Computed values

ZnNiSi$_{2}$O$_{6}$ in C2/c | r²SCAN+U | site magnetic moment (max.) 1.70 μB | saturation magnetic polarisation J$_{s}$ 0.00 T | energy advantage of parallel spin alignment over the best alternative arrangement -1 meV per magnetic atom
Ni$_{5}$V$_{2}$O$_{8}$ in Immm | r²SCAN+U | site magnetic moment (max.) 1.72 μB | saturation magnetic polarisation J$_{s}$ 0.48 T | energy advantage of parallel spin alignment over the best alternative arrangement -64 meV per magnetic atom
GdGa in Cmcm | r2SCAN | site magnetic moment (max.) 7.25 μB | saturation magnetic polarisation J$_{s}$ 1.83 T | magnitude of the spin polarization at the Fermi level 16 % | energy advantage of parallel spin alignment over the best alternative arrangement 6 meV per magnetic atom; vs experiment: ordered moment 6.7 μB (for Gd, give or take 0.4, at 3.6 K, by neutron diffraction, on a powder)
TbFeSi in P4/nmm | r2SCAN (remark: 4f moments left out) | site magnetic moment (max.) 2.36 μB | saturation magnetic polarisation J$_{s}$ 0.00 T | magnitude of the spin polarization at the Fermi level 0.00 % | energy advantage of parallel spin alignment over the best alternative arrangement -35 meV per magnetic atom; vs experiment: saturation moment per atom 1.37 μB (PbFCl type)
Hf$_{4}$N$_{3}$ in R3m | r2SCAN | site magnetic moment (max.) 0.10 μB | saturation magnetic polarisation J$_{s}$ 0.09 T | magnitude of the spin polarization at the Fermi level 69 %
B2Fe5Zn in I4/mcm | r2SCAN | site magnetic moment (max.) 2.49 μB | saturation magnetic polarisation J$_{s}$ 1.68 T | magnitude of the spin polarization at the Fermi level 6 % | energy advantage of parallel spin alignment over the best alternative arrangement 107 meV per magnetic atom
Al5Cr2V5O18 in P-3 | HSE06 | site magnetic moment (max.) 2.44 μB | saturation magnetic polarisation J$_{s}$ 0.00 T | energy advantage of parallel spin alignment over the best alternative arrangement -35 meV per magnetic atom
Y$_{2}$ZrSi$_{2}$ in P4/mbm | r2SCAN | site magnetic moment (max.) 0.84 μB | saturation magnetic polarisation J$_{s}$ 0.00 T | magnitude of the spin polarization at the Fermi level 0.00 % | energy advantage of parallel spin alignment over the best alternative arrangement -31 meV per magnetic atom
Fe$_{7}$Co$_{8}$Al in Pm-3m | r2SCAN | site magnetic moment (max.) 3.09 μB | saturation magnetic polarisation J$_{s}$ 2.19 T | magnitude of the spin polarization at the Fermi level 25 % | energy advantage of parallel spin alignment over the best alternative arrangement 323 meV per magnetic atom
Ca$_{6}$MnCu$_{22}$ in Fm-3m | r2SCAN (remark: the magnetic order is undecided) | site magnetic moment (max.) 4.11 μB | saturation magnetic polarisation J$_{s}$ 0.11 T | magnitude of the spin polarization at the Fermi level 5 %
MnAuS2 in P-6m2 | r2SCAN (remark: the magnetic order is undecided) | site magnetic moment (max.) 3.70 μB | saturation magnetic polarisation J$_{s}$ 0.00 T | magnitude of the spin polarization at the Fermi level 0.00 %
Ca$_{3}$Ru$_{2}$O$_{7}$ in Cmc2$_{1}$ | r²SCAN+rVV10 (remark: the magnetic order is undecided) | site magnetic moment (max.) 1.12 μB | saturation magnetic polarisation J$_{s}$ 0.32 T | magnitude of the spin polarization at the Fermi level 100 % | energy advantage of parallel spin alignment over the best alternative arrangement 0.0 meV per magnetic atom; vs experiment: ordered moment 1.73 μB (bilayered Ruddlesden-Popper n=2, field-induced ferromagnetic state, single crystal, for Ru, magnetisation)
MnN in P4 | r2SCAN | site magnetic moment (max.) 3.46 μB | saturation magnetic polarisation J$_{s}$ 0.07 T | magnitude of the spin polarization at the Fermi level 5 % | energy advantage of parallel spin alignment over the best alternative arrangement -127 meV per magnetic atom; vs experiment: MnN (theta-MnN, tetragonally distorted NaCl type, I4/mmm): ordered moment 3.3 μB (for Mn, 300 K, neutron powder diffraction)
BaHf2TiN4 in R-3m | r2SCAN | site magnetic moment (max.) 0.23 μB | saturation magnetic polarisation J$_{s}$ 0.04 T | magnitude of the spin polarization at the Fermi level 6 %
Ce$_{6}$BeO$_{12}$ in R-3 | PBEsol | site magnetic moment (max.) 0.31 μB | saturation magnetic polarisation J$_{s}$ 0.09 T | magnitude of the spin polarization at the Fermi level 100 % | energy advantage of parallel spin alignment over the best alternative arrangement 9 meV per magnetic atom
Ni$_{2}$CoSi in P4/mmm | r2SCAN | site magnetic moment (max.) 1.13 μB | saturation magnetic polarisation J$_{s}$ 0.00 T | magnitude of the spin polarization at the Fermi level 0.00 % | energy advantage of parallel spin alignment over the best alternative arrangement -13 meV per magnetic atom